Computed values

1. Ba2WO5 (space group #62), uniaxial strain ∥ [100]: +1.2%: RS-DDH computed band gap 4.96 eV; vs observed: unstrained Ba2WO5 (Pnma): band gap 3.9 eV (powder, UV-vis diffuse reflectance)
2. Hg5ZnSe2Te4 (space group P3m1): vdW-DF-cx computed band gap 0.00 eV
3. TaCu2 (space group #139): HSEsol computed band gap 0.00 eV
4. AgTlSSe (space group #24): hybrid DFT (HSE06) computed band gap 0.21 eV
5. Mg2InBi (space group #123): hybrid DFT (HSE06) computed band gap 0.00 eV
6. YInGe2O7 (space group #5), (001) plane strained biaxially by +2%, remaining dimensions unchanged: DFT-LDA computed band gap 2.61 eV
7. RbPS3 (space group #71): revPBE0 computed band gap 3.76 eV
8. KTaO3 (space group Pm-3m), started as P4mm: DSH computed band gap 4.22 eV; vs observed: band gap 3.5 eV (n-type)